CaGe4O9 (C2) by r²SCAN → total (electronic + ionic) dielectric constant 12
tetragonal LaNiGa3 (I4mm, tetragonal) by LDA (VWN) → near-Fermi-level density of states (DOS, window half-width ≈ 0.2 eV) 0.502 states/eV per atom
HfRuCuSi2 (I-4m2) by MACE-MPA-0 (machine-learned potential) → softest optical mode frequency at q = 0 (negative if unstable) 90.41 cm^-1
trigonal ZrGe2O6 (P-31m, trigonal) by Hartree-Fock → calculated minimum direct energy gap 14.82 eV
rhombohedral ordered PbSe0.5Te0.5 (R-3m, rhombohedral) by r2SCANh → calculated E_g 1.1 eV [experimental value: PbSe0.5Te0.5 (alloy, Fm-3m): band gap 0.3 eV (300 K, optical gap)]
cubic HfRuAl2 (F-43m, cubic) by GGA-PBEsol (remark: without LO-TO splitting) → highest optical phonon frequency at Γ 336 cm^-1
monoclinic Ag2PbSnS2Se2 (C2, monoclinic) by SevenNet-0 (machine-learned potential) → bulk elastic modulus 20 GPa
tetragonal LuTiSn (P4/nmm, tetragonal) by r²SCAN → formation energy from the elements -0.6 eV/atom
monoclinic AlGaTe3 (Cc, monoclinic), -1% (100) biaxial strain by HSE12s → calculated E_g 1.2 eV
rhombohedral Rb3ScAl2Sb3H3 (R3, rhombohedral) by GAM (remark: doubtful) → direction-averaged hole mass m_h (harmonic mean) 1.149 m0
15R-silicon carbide, under uniaxial strain of -0.8% in the [11-20] direction by Tersoff (force field) → softest optical mode frequency at q = 0 (negative if unstable) 177.8 cm^-1
monoclinic NaO3 (sodium ozonide) (P21, monoclinic), under 20 GPa pressure by HISS (remark: without LO-TO splitting) → highest optical phonon frequency at Γ 1238 cm^-1